{"formula": "chalcopyrite ZnGeP2", "sg": "I-42d", "xc": "PET-OMat-S (machine-learned potential)", "volume [Å³ per atom]": 20, "experiment": "volume 20.05 Å³/atom (diffraction)"}
{"formula": "Ti2W10AlCu3", "sg": "Fmm2", "xc": "SevenNet-0 (machine-learned potential)", "volume [Å³ per atom]": 15}